Calculations on a substitutional Cl impurity at the O site (4-fold site) in RbScSe2O6 [P63mc] (1 in every 24 substituted) with DD-r2SCANH (remark: doubtful) yield a theoretical largest spacing between adjacent energy levels near the Fermi level of 3.521 eV. As measured, undoped RbScSe2O6 (P63mc) has an optical gap of 4.9 eV (298 K, UV-vis diffuse reflectance).

With HISS, we obtain for the (110) surface of Co3In2O8 [C2/m] (14.8 Å film) a largest atomic spin magnetic moment of 2.381 μB.

With r²SCAN, we obtain for a neutral Sr vacancy in SrCaMgPSb [Cmc21] (supercell size: 30 atoms) a theoretical largest spacing between adjacent energy levels near the Fermi level of 1.298 eV and a theoretical electronic gap between occupied and empty levels of 0.000 eV.

With r2SCAN+rVV10, we obtain for a substitutional S impurity at the N site (3-fold site) in hexagonal W2N3 (1 in every 24 substituted) a ΔE_sub of -1.70 eV.

With r²SCAN, we obtain for a Sc4ZnC2Bi(11-20) slab [P-6m2] (8.4 Å thick) an E_surf of 1.24 J/m^2.

With PBEsol, we obtain for a Co3Si(010) slab [Cmcm] (11.0 Å thick) a magnetic moment of 0.78 Bohr magnetons per atom.

Calculations on a substitutional In impurity at the Al site (site 2 of 2) in D022 TaAl3 (1 in every 27 substituted) with vdW-DF2 (remark: doubtful: it includes the strain energy of another functional's geometry) yield a ΔE_sub of 1.68 eV.

With PBEsol, we obtain for a substitutional Be impurity at the Ga site (site 3 of 4) in ordered In0.5Ga0.5P0.375As0.625 [P3m1] (1 in every 12 substituted) a ΔE_sub of 0.62 eV.